Ge1 Si7 [Cm], (010) plane strained biaxially by -0.8%; GFN1-xTB (tight binding); volume 22.0 Å³ per atom
Hf4 S1 Se9 Ti1 [Cm]; HSE06+D3; volume 24.6 Å³ per atom
Ni7GaAs2 [I4/mmm], -1% biaxial strain in the (001) plane; MACE-MPA-0 (machine-learned potential); volume 12.7 Å³ per atom
As2 Mg4 Na1 P1 [P4/mmm]; MACE-MPA-0 (machine-learned potential); volume 24.2 Å³ per atom
Mo2 Se8 V1 W1 [P3m1]; HSE06+D3(BJ); volume 18.8 Å³ per atom
SnS [P63/mmc]; PBEsol; volume 23.9 Å³ per atom [measured: SnS (Pnma): volume = 24.19 Å³/atom (diffraction)]
Co1 In6 [P4/mmm], uniaxial [100] strain of +1%; PBEsol; volume 22.7 Å³ per atom
Mo2 Pt1 Si2 [C2/m]; r2SCAN; volume 14.6 Å³ per atom
In3 S6 Sc1 [R32], 50% unlike-species pairs, R32 ordering; PBEsol; volume 21.7 Å³ per atom
Cr1 Li2 O4 Sr1 [I4̄2m]; LC-ωPBE; volume 11.7 Å³ per atom
Ag2 Ba1 O3 Se1 Si1 [Cmm2], (100) plane strained biaxially by -1%; r2SCAN; volume 17.7 Å³ per atom
Mg3Mn3Se2Te4 [P3m1]; PBEsol; volume 29.6 Å³ per atom
Ag1 K1 O2 [Pmmm]; HSE06; volume 16.1 Å³ per atom
Co3RhAl4 [Im-3m]; r2SCAN; volume 11.8 Å³ per atom
C₄H₈CuN₂O₄ [P2₁/c]; PET-OMat-S+D3(BJ) (machine-learned potential); volume 8.3 Å³ per atom [measured: volume = 8.43 Å³/atom (298 K, diffraction)]
Nb4 Ru5 Ta1 [P2/m], under 5 GPa pressure; PET-OMat-S (machine-learned potential); volume 15.8 Å³ per atom